Simulation summary

| crystal | symmetry | case | method | shear modulus μ [GPa] | elastic modulus (E) [GPa] | observed |
|---|---|---|---|---|---|---|
| Os4ZnGa6Si | P2, monoclinic | - | r²SCAN | 107 | 274 | - |
| Sc2PS | R-3m, rhombohedral | - | r²SCAN | 71 | 173 | - |
| AgHfTi2Se6 | P-31m | - | r²SCAN | 23 | 60 | - |
| BaSrY26Zn5S23 | P4/mmm, tetragonal | - | r²SCAN | 51 | 126 | - |
| CsPt4Ge4 | I4/m, tetragonal | - | r²SCAN | 41 | 109 | - |
| CaPbN | P4/nmm, tetragonal | - | r2SCAN+rVV10 | 23 | 59 | - |
| CaMgS2 | Fd-3m | - | r2SCAN+rVV10 | 47 | 115 | - |
| CsScHf3N5 | P2/m, monoclinic | - | r2SCAN+rVV10 | 104 | 259 | - |
| Cs2MgBr4 | I4/mmm, tetragonal | - | r2SCAN+rVV10 | 7 | 19 | - |
| Ba3Pd2 | R-3, rhombohedral | - | r²SCAN | 10 | 27 | - |
| CuHg2Be2GaTe6 | P222_1, orthorhombic | - | r2SCAN+rVV10 | 25 | 66 | - |
| TiO2 (titanium(IV) oxide) | Imma, orthorhombic | - | r2SCAN+U | 32 | 90 | TiO2 (phase not stated): Young's modulus 290 GPa (ceramic); TiO2 (rutile, P42/mnm): shear modulus 110 GPa (298 K) |
| CoIrGa2 | Fm-3m | no spin | r²SCAN | 58.6 | 161 | - |
| hexagonal zinc monoselenide | - | - | r2SCAN+rVV10 | 29 | 77 | ZnSe (F-43m): shear modulus 29.1 GPa, Young's modulus 70 GPa |
| Zn3Re4Si5O6N10 | R3m, rhombohedral | - | PBEsol | 143 | 365 | - |
| C32H34BO4N | P1, triclinic | - | r2SCAN+D4 | 3 | 8 | - |
| RhPdBi6 | Pmmn, orthorhombic | - | r²SCAN | 30 | 79 | - |
| InGaS2 | C2/c | - | r2SCAN+rVV10 | 8 | 22 | - |
| NaLiSc2Hf4S12 | Cm, monoclinic | - | r²SCAN | 20 | 50 | - |
| Mg5Ga6O14 | Cmc2_1, orthorhombic | - | r²SCAN | 34 | 90 | - |
| YPd2Ga | P6_3/mmc, hexagonal | - | PBEsol | 40 | 108 | - |
| Ni3Se4S2 | Pnnm | - | r²SCAN | 52 | 129 | - |
| Ti3C | R-3m | - | PBEsol | 76 | 192 | - |
| Mn3Pt5 | Cmmm, orthorhombic | - | r²SCAN | 90 | 235 | - |
| Ba4CuAsS3 | P6_3/mmc, hexagonal | - | r²SCAN | 29 | 72 | - |
| Tl4In3AlS8 | Cc, monoclinic | - | r2SCAN+rVV10 | 9 | 26 | - |
| TaMo2O8 | Cm, monoclinic | - | r2SCAN+U+rVV10 | 30 | 65 | - |
| ZrNi3Ga2 | P6_3/mmc, hexagonal | - | r²SCAN | 72 | 190 | - |
| Zn12Sn5Si7N24 | P1, triclinic | - | r2SCAN+rVV10 | 96 | 246 | - |
| Ni16CoSi7O32 | P-43m, cubic | - | r2SCAN+U | 105 | 273 | - |
| Hf2Ge2TeSe | P4mm, tetragonal | - | r2SCAN+rVV10 | 53 | 128 | - |
| Li4MgSi2 | R-3m, rhombohedral | - | r2SCAN+rVV10 | 27 | 68 | - |